Within PBEsol, the (100) surface plane of PdAu4In [C2/m] (d_slab = 17.4 Å) is found to have a calculated band gap of 0.00 eV.

HfIrNi2Ge2 [P4mm] was studied in HSE06, where its calculated band gap equals 0.00 eV.

Within PBEsol, MgPt2Al2 [Pmmn] is found to have a calculated band gap of 0.00 eV.

Zn4InPbSi2As8 [Amm2] was studied in LDA, where its calculated band gap equals 0.00 eV.

ordered Ge0.5Si0.5O2 [P2_1/c] was studied in r²SCAN, where its calculated band gap equals 3.90 eV.

ordered PbS0.5Se0.5 [P4/nmm] was studied in HSE03, where its calculated band gap equals 0.65 eV. Experimentally, PbS0.5Se0.5 (alloy, Fm-3m) has a band gap of 0.33 eV (300 K).

An atomically thin sheet of HfSeTe [P-3m1] (3 layers thick) was studied in r2SCAN+rVV10 (remark: doubtful: the gap is so narrow that the bands may be crossed or inverted), where its calculated band gap equals 0.11 eV.

The (11-20) surface plane of BaYPt2P2 [P-3m1] (d_slab = 10.3 Å) was studied in r²SCAN, where its calculated band gap equals 0.00 eV.

Within HISS, the (11-20) surface plane of BaV2F6 [P-31m] (d_slab = 11.0 Å) (remark: not the ground state) is found to have a calculated band gap of 3.74 eV.

Pb2CdS3 [Cmcm] was studied in r²SCAN, where its calculated band gap equals 0.77 eV.

ErRu2Sn [I4/mmm] was studied in PBEsol+DMFT (remark: 4f levels left out), where its calculated band gap equals 0.00 eV.

Within HSEsol, ZnMoO4 [P2/c] is found to have a calculated band gap of 3.68 eV. As measured, ZnMoO4 (P2/c) has a band gap of 3.17 eV (powder, diffuse reflectance).

Within N12-SX, SrO [P6_3/mmc] is found to have a calculated band gap of 4.10 eV. In the lab, SrO (Fm-3m) shows a band gap of 5.7 eV.

Within LDA, the (10-10) surface plane of ZrRh3Ge2 [P6_3/mmc] (d_slab = 11.0 Å) is found to have a calculated band gap of 0.00 eV.

Within WC, the (11-20) surface plane of HfPo [P6_3/mmc] (d_slab = 9.3 Å) is found to have a calculated band gap of 0.00 eV.

CoNiSi [Pnma] was studied in PBEsol+DMFT, where its calculated band gap equals 0.00 eV.

Mg7Sn [I4/mmm] was studied in HSE06, where its calculated band gap equals 0.00 eV.

Within BEEF-vdW, Ta2NbRu2Cu [P4mm] is found to have a calculated band gap of 0.00 eV.

The (001) surface plane of MoGe2O6 [C2/c] (d_slab = 10.6 Å) was studied in r²SCAN, where its calculated band gap equals 0.75 eV.

In3PAs2 [Pm] was studied in B3LYP, where its calculated band gap equals 0.87 eV. Measurements on In3PAs2 (alloy, F-43m) find a band gap of 0.7 eV (0 K, transmission edge and photoluminescence).

Within r²SCAN, NaLi5O6 [R32] is found to have a calculated band gap of 2.32 eV.

Within PBEsol, the (010) surface plane of ordered NbAs0.5P0.5 [Imm2] (d_slab = 15.3 Å) is found to have a calculated band gap of 0.00 eV.

Within HSE06, Pt6Ni5Al [C2/m] is found to have a calculated band gap of 0.00 eV.

Ti8Co5Ir3 [I4/mmm] was studied in r²SCAN, where its calculated band gap equals 0.00 eV.

Within WC, Hf2O [Pnnm] is found to have a calculated band gap of 0.00 eV.

Within HSE06+D3(BJ), As7P5Te12 [Cm] is found to have a calculated band gap of 0.00 eV.

Within r2SCAN+SOC, TbAl2Si2 [P-3m1] is found to have a calculated band gap of 0.00 eV.

The (100) surface of HfSi2C3 [Imm2] (9.6 Å film) was studied in HSE06, where its calculated band gap equals 1.74 eV.

Within MS0, the (100) surface plane of LaAgO [P4/nmm] (d_slab = 6.0 Å) is found to have a calculated band gap of 0.26 eV.

SrMgBi2 [I4/mmm] was studied in r²SCAN, where its calculated band gap equals 0.00 eV.

Within MVS, the (11-20) surface plane of ordered AlP0.5As0.5 [P-6m2] (d_slab = 9.1 Å) is found to have a calculated band gap of 1.63 eV.

The (100) surface plane of ThCuPO [P4/nmm] (d_slab = 3.9 Å) was studied in HSE06, where its calculated band gap equals 0.53 eV.